Calculations on the (001) surface plane of BaCu2Se2 in Pnma (d_slab = 10.6 Å) with DFT-HSE06 yield a calculated smallest direct gap of 1.454 eV. In experiments on bulk BaCu2Se2 (Pnma), the band gap is 1.8 eV (powder, 295 K, diffuse reflectance).

Calculations on the (11-20) surface plane of S3TeZn4 in R3m (d_slab = 9.8 Å) with HSE12s+SOC yield a calculated smallest direct gap of 2.438 eV.